{"compound": "ε-Au3In", "system": "point defect Sn_In, with 12.5% tin", "method": "PBEsol", "near-Fermi-level density of states (DOS, window half-width ≈ 0.4 eV) [states/eV per atom]": 0.292}
{"compound": "orthorhombic ZrP2 (zirconium phosphide)", "space_group": "Pnma", "system": "(010) facet, film thickness 7.0 Å", "method": "LDA", "remark": "doubtful: it includes the strain energy of another functional's geometry", "surface formation energy [J/m^2]": 1.75}
{"compound": "monoclinic ordered MoS0.5Se1.5", "space_group": "P2/m", "system": "free-standing 2D crystal, 3 monolayers", "method": "HSE06@PBE", "calculated energy band gap [eV]": 1.35}
{"compound": "monoclinic Ti-Mo-Al compound TiMoAl6", "space_group": "C2/m", "method": "PET-OMAD-S (machine-learned potential)", "V/N [Å^3/atom]": 15.1}
{"compound": "orthorhombic HfTaNbC3 (hafnium tantalum niobium carbide)", "space_group": "Imm2", "method": "PET-MAD-S 1.6 (machine-learned potential)", "lowest zone-centre optic mode frequency (negative when imaginary) [cm^-1]": 114.8}
{"compound": "rhombohedral ordered PbS0.5Se0.5", "space_group": "R-3m", "system": "(11-20) facet, film thickness 4.3 Å", "method": "revPBE", "remark": "doubtful: it includes the strain energy of another functional's geometry", "surface formation energy [J/m^2]": 0.09}
{"compound": "InAlSbBi", "space_group": "R3m", "system": "(11-20) surface, 9.2 Å film", "method": "PBE", "mean nearest-neighbor separation [Å]": 2.751, "separation of the film's two opposite outermost atomic planes [Å]": 7.662, "minimum atomic pair distance r_min [Å]": 2.673}
{"compound": "rhombohedral AgCu3O2 (silver copper oxide)", "space_group": "R-3m", "system": "point defect Hg_Ag, 1 out of 4", "method": "MACE-MPA-0+D3(BJ) (machine-learned potential)", "substitution energy E_sub [eV]": 0.02}
{"compound": "VTaO4", "space_group": "Pmn21", "method": "PBE", "V/N [Å^3/atom]": 11.4}
{"compound": "rhombohedral BiSbSeTe2", "space_group": "R3m", "system": "free-standing 2D crystal, 3 monolayers", "method": "PBE+D3(BJ)", "energy of cleavage [J/m^2]": 0.45}
{"compound": "TiCo2Al2", "space_group": "I4mm", "system": "(110) surface, 7.9 Å film", "method": "PBEsol", "electron work function [eV]": 4.58}
{"compound": "orthorhombic Ti-Ta-Al compound TiTaAl6", "space_group": "Cmmm", "system": "neutral point defect V_Al (site 1 of 3), 32-atom host supercell", "method": "PBEsol", "avg. 1NN radial relaxation around the defect (+ outward, − inward) [Å]": -0.018, "maximum host-atom displacement Δr_max [Å]": 0.050}
{"compound": "CdI2-type SnSe2", "system": "free-standing 2D crystal, 4 monolayers", "method": "PBE+D3(BJ)", "CBM depth below vacuum [eV]": 5.29, "measured": "SnSe2 (P-3m1): electron affinity = 5.18 eV (n-type)"}
{"compound": "lonsdaleite Ge", "method": "SevenNet-l3i5 (machine-learned potential)", "V/N [Å^3/atom]": 23.9, "measured": "Ge (Fd-3m): volume = 22.63 Å³/atom (298 K, diffraction)"}
{"compound": "tetragonal ordered Mo0.25W0.75", "space_group": "I4/mmm", "system": "point defect Nb_Mo, doped with 25% niobium and biaxially strained by +1% in the (001) plane", "method": "SCAN", "near-Fermi-level density of states (DOS, window half-width ≈ 0.4 eV) [states/eV per atom]": 0.422}
{"compound": "orthorhombic YSc2AlN4 (yttrium scandium aluminum nitride)", "space_group": "Pmmm", "system": "point defect C_N (next to 2 Al and 4 Sc), 1 out of 16", "method": "SevenNet-0 (machine-learned potential)", "substitution energy E_sub [eV]": 3.18}
{"compound": "trigonal ordered In0.5Ga0.5Sb", "space_group": "P3m1", "method": "PBEsol", "K_0 [GPa]": 46}
{"compound": "orthorhombic PbSnSTe", "space_group": "Pmmn", "system": "(100) facet, film thickness 6.5 Å", "method": "PET-MAD-S 1.6 (machine-learned potential)", "surface formation energy [J/m^2]": 0.50}
{"compound": "MoTe2", "space_group": "P21/m", "method": "SevenNet-0 (machine-learned potential)", "remark": "doubtful: it includes the strain energy of another functional's geometry", "formation energy [eV atom⁻¹]": -0.34, "measured": "formation enthalpy = -84 kJ/mol (powder, 298.15 K, quoted from O'Hare and Hope)"}
{"compound": "orthorhombic Ag-Cu-Sn compound Ag2CuSn", "space_group": "Pmm2", "method": "r²SCAN", "remark": "doubtful: it includes the strain energy of another functional's geometry", "formation energy [eV atom⁻¹]": 0.09}
{"compound": "cubic ordered GaAs0.25P0.75", "space_group": "P-43m", "method": "SCAN", "remark": "doubtful: the cell isn't fully relaxed", "V/N [Å^3/atom]": 20.8}
{"compound": "zinc-blende Si0.5Ge0.5", "system": "neutral point defect Si_Ge, Ge-rich case, periodic cell with 32 atoms", "method": "PBE", "remark": "doubtful: it includes the strain energy of another functional's geometry", "energy of formation [eV]": -0.19}
{"compound": "monoclinic ordered SnS1.25Se0.75", "space_group": "Pm", "system": "free-standing 2D crystal, thickness 1 layer", "method": "PBE+D3(BJ)", "remark": "doubtful", "CBM depth below vacuum [eV]": 5.20}
{"compound": "orthorhombic Ti-Pd compound Ti2Pd3", "space_group": "Cmcm", "system": "(001) facet, film thickness 9.3 Å", "method": "rev-vdW-DF2", "electron work function [eV]": 4.34}
{"compound": "alpha-Bi2Se3", "method": "r2SCAN+D3(BJ)", "effective mass of electrons [m_0]": 0.15, "measured": "electron mass = 0.15 m_e (trigonal, density-of-states)"}
{"compound": "rhombohedral CdFeCoSb2P6O24", "space_group": "R3", "method": "PET-OMat-S (machine-learned potential)", "K_0 [GPa]": 69}
{"compound": "Zn5S2Se2Te", "space_group": "I-4m2", "system": "(100) surface, 4.0 Å film", "method": "PBE", "surface formation energy [J/m^2]": 0.23}
{"compound": "2H-LaBr2", "space_group": "P63/mmc", "system": "point defect Ti_La, 1 out of 8", "method": "PBE+D3(BJ)", "near-Fermi-level density of states (DOS, window half-width ≈ 0.4 eV) [states/eV per atom]": 0.570, "spin polarization ratio near the Fermi energy [%]": -10.40, "total magnetic moment per cell [μB]": 1.963, "max. atomic spin moment m_s [μB]": 1.401}
{"compound": "In2Ga4ScAlO12", "space_group": "P1", "method": "PBE", "effective mass of electrons [m_0]": 0.26}
{"compound": "tetragonal Ca2SeO", "space_group": "P4/mmm", "method": "RPBE+D3", "V/N [Å^3/atom]": 21.4}
{"compound": "CoSi2 (cobalt silicide)", "system": "(110) thin film, around 9 Å in thickness", "method": "r²SCAN", "electron work function [eV]": 4.96}
{"compound": "trigonal BAlP2", "space_group": "P3m1", "system": "point defect Zn_Al, 1 out of 9", "method": "MACE-MPA-0+D3(BJ) (machine-learned potential)", "substitution energy E_sub [eV]": 0.70}